Simulation summary

We ran HSE on NiF₃ (No. 148) and found that its largest site-resolved magnetic moment is 1.74 μB, its magnetization is 0.26 T and its ferromagnetic stabilization energy relative to the lowest competing magnetic order is 4 meV per magnetic atom.

When Sr₄Cr₅O₉ (No. 65) is calculated with r²SCAN+rVV10, the largest site-resolved magnetic moment is 2.74 μB, the magnetization is 0.00 T and the ferromagnetic stabilization energy relative to the lowest competing magnetic order is -337 meV per magnetic atom.

We ran r²SCAN+U on MnTcO₃ (No. 155) and found that its largest site-resolved magnetic moment is 4.09 μB, its magnetization is 0.00 T and its ferromagnetic stabilization energy relative to the lowest competing magnetic order is -186.7 meV per magnetic atom.

We ran r²SCAN+rVV10 on TcO(SeO₃) (No. 11) and found that its largest site-resolved magnetic moment is 1.57 μB, its magnetization is 0.00 T and its ferromagnetic stabilization energy relative to the lowest competing magnetic order is -73 meV per magnetic atom.

When CsCu(OH)₃ (No. 63) is calculated with r²SCAN+rVV10, the largest site-resolved magnetic moment is 0.64 μB, the magnetization is 0.00 T and the ferromagnetic stabilization energy relative to the lowest competing magnetic order is -33 meV per magnetic atom.

We ran GGA-PBE on RbMnP (P4/nmm) and found that its largest site-resolved magnetic moment is 2.89 μB, its magnetization is 0.00 T, its magnitude of the spin polarization at the Fermi level is 0.0 % and its ferromagnetic stabilization energy relative to the lowest competing magnetic order is -97 meV per magnetic atom.

We ran r²SCAN+U+rVV10 on RbCrCl3 (Imma) and found that its largest site-resolved magnetic moment is 3.44 μB, its magnetization is 0.00 T and its ferromagnetic stabilization energy relative to the lowest competing magnetic order is -55 meV per magnetic atom.

When CsFeO₂ (No. 227) is calculated with r²SCAN, the largest site-resolved magnetic moment is 3.45 μB, the magnetization is 0.00 T and the ferromagnetic stabilization energy relative to the lowest competing magnetic order is -555 meV per magnetic atom. As measured, CsFeO2 (Pbca) has an ordered moment of 3.9 μB (for Fe, neutron powder diffraction).

When Cd₂Co₃O₈ (No. 12) is calculated with r²SCAN, the largest site-resolved magnetic moment is 0.77 μB, the magnetization is 0.00 T and the ferromagnetic stabilization energy relative to the lowest competing magnetic order is -3.3 meV per magnetic atom.

When MgMnFe₄O₈ (No. 12) is calculated with r²SCAN+U, the largest site-resolved magnetic moment is 4.04 μB, the magnetization is 0.39 T and the ferromagnetic stabilization energy relative to the lowest competing magnetic order is -265 meV per magnetic atom.

We ran r²SCAN+U on NiMn₄F₁₀ (No. 136) and found that its largest site-resolved magnetic moment is 4.26 μB, its magnetization is 0.00 T and its ferromagnetic stabilization energy relative to the lowest competing magnetic order is -22 meV per magnetic atom.

When Mn₂VSbO₆ (No. 1) is calculated with r²SCAN+U, the largest site-resolved magnetic moment is 4.17 μB, the magnetization is 0.20 T and the ferromagnetic stabilization energy relative to the lowest competing magnetic order is -9.3 meV per magnetic atom.

When Tl₃VCl₅ (No. 193) is calculated with r²SCAN+rVV10, the largest site-resolved magnetic moment is 2.46 μB, the magnetization is 0.00 T and the ferromagnetic stabilization energy relative to the lowest competing magnetic order is -46 meV per magnetic atom.

When KNi2TeO6 (P312) is calculated with GGA-PBE, the largest site-resolved magnetic moment is 1.24 μB, the magnetization is 0.23 T, the magnitude of the spin polarization at the Fermi level is 100 % and the ferromagnetic stabilization energy relative to the lowest competing magnetic order is 0.0 meV per magnetic atom.

We ran r²SCAN on V₂NiSb₆ (No. 87) and found that its largest site-resolved magnetic moment is 1.66 μB, its magnetization is 0.00 T, its magnitude of the spin polarization at the Fermi level is 0.0 % and its ferromagnetic stabilization energy relative to the lowest competing magnetic order is -38 meV per magnetic atom.

We ran GGA-PBE on CsNiI3 (P63/mmc) and found that its largest site-resolved magnetic moment is 1.26 μB, its magnetization is 0.00 T and its ferromagnetic stabilization energy relative to the lowest competing magnetic order is -14 meV per magnetic atom.

We ran r²SCAN on SrMnCrO₄ (No. 11) and found that its largest site-resolved magnetic moment is 3.25 μB, its magnetization is 0.00 T and its ferromagnetic stabilization energy relative to the lowest competing magnetic order is -46.5 meV per magnetic atom.

When NiFeO(AsO4) (P4122) is calculated with r²SCAN+U, the largest site-resolved magnetic moment is 4.01 μB, the magnetization is 0.00 T and the ferromagnetic stabilization energy relative to the lowest competing magnetic order is -50.4 meV per magnetic atom.

We ran GGA-PBE on Li₂Ni₆B (No. 225) and found that its largest site-resolved magnetic moment is 0.29 μB, its magnetization is 0.20 T, its magnitude of the spin polarization at the Fermi level is 62 % and its ferromagnetic stabilization energy relative to the lowest competing magnetic order is 9 meV per magnetic atom.

When EuAu (No. 63) is calculated with r²SCAN, the largest site-resolved magnetic moment is 6.88 μB, the magnetization is 1.56 T, the magnitude of the spin polarization at the Fermi level is 27 % and the ferromagnetic stabilization energy relative to the lowest competing magnetic order is 20 meV per magnetic atom.

We ran GGA-PBE on CrNiAs (P-62m) and found that its largest site-resolved magnetic moment is 2.80 μB, its magnetization is 0.86 T, its magnitude of the spin polarization at the Fermi level is 52 % and its ferromagnetic stabilization energy relative to the lowest competing magnetic order is 32 meV per magnetic atom. Measurements on it find an ordered moment of 1.25 μB (powder, for Cr, neutron diffraction) and a net moment of 0.37 μB/atom (at 4.2 K, from magnetisation, by an Arrott plot, on a polycrystal).

When MgFe(CO₃)₂ (No. 148) is calculated with r²SCAN+U, the largest site-resolved magnetic moment is 3.51 μB, the magnetization is 0.49 T and the ferromagnetic stabilization energy relative to the lowest competing magnetic order is 0.0 meV per magnetic atom.

We ran r²SCAN+U on CoSbOF5 (P2/c) and found that its largest site-resolved magnetic moment is 2.57 μB, its magnetization is 0.00 T and its ferromagnetic stabilization energy relative to the lowest competing magnetic order is -8 meV per magnetic atom.

When Rb₂NiPdF₆ (No. 225) is calculated with GGA-PBE, the largest site-resolved magnetic moment is 1.41 μB and the magnetization is 0.00 T.

We ran GGA-PBE on perovskite GdScO₃ and found that its largest site-resolved magnetic moment is 6.79 μB, its magnetization is 0.00 T and its ferromagnetic stabilization energy relative to the lowest competing magnetic order is -3 meV per magnetic atom.

When VNiAs (No. 62) is calculated with r²SCAN, the largest site-resolved magnetic moment is 1.80 μB, the magnetization is 0.00 T, the magnitude of the spin polarization at the Fermi level is 0.0 % and the ferromagnetic stabilization energy relative to the lowest competing magnetic order is -70.5 meV per magnetic atom.

When tetragonal Mn₂PtSn (No. 119) is calculated with GGA-PBE, the largest site-resolved magnetic moment is 3.38 μB, the magnetization is 0.00 T, the magnitude of the spin polarization at the Fermi level is 0.0 % and the ferromagnetic stabilization energy relative to the lowest competing magnetic order is -141 meV per magnetic atom.

We ran r²SCAN on UPdSn (No. 186) and found that its largest site-resolved magnetic moment is 2.27 μB, its magnetization is 0.00 T, its magnitude of the spin polarization at the Fermi level is 0.0 % and its ferromagnetic stabilization energy relative to the lowest competing magnetic order is -52 meV per magnetic atom. As measured, UPdSn (P63mc) has an ordered moment of 2 μB (antiferromagnetic phase, for U).

We ran r²SCAN on UCoC₂ (No. 129) and found that its largest site-resolved magnetic moment is 1.01 μB, its magnetization is 0.00 T, its magnitude of the spin polarization at the Fermi level is 0.0 % and its ferromagnetic stabilization energy relative to the lowest competing magnetic order is -71.2 meV per magnetic atom.

We ran r²SCAN on UMoB₄ (No. 65) and found that its largest site-resolved magnetic moment is 1.49 μB, its magnetization is 0.00 T, its magnitude of the spin polarization at the Fermi level is 0.0 % and its ferromagnetic stabilization energy relative to the lowest competing magnetic order is -39 meV per magnetic atom.

We ran r²SCAN+U on Mn₂Cr₃O₁₀ (No. 136) (remark: the magnetic order is undecided) and found that its largest site-resolved magnetic moment is 2.57 μB, its magnetization is 0.00 T, its magnitude of the spin polarization at the Fermi level is 0.0 % and its ferromagnetic stabilization energy relative to the lowest competing magnetic order is -2 meV per magnetic atom.

We ran r²SCAN+rVV10 on KNbI3 (C2/m) and found that its largest site-resolved magnetic moment is 1.43 μB, its magnetization is 0.00 T and its ferromagnetic stabilization energy relative to the lowest competing magnetic order is -159 meV per magnetic atom.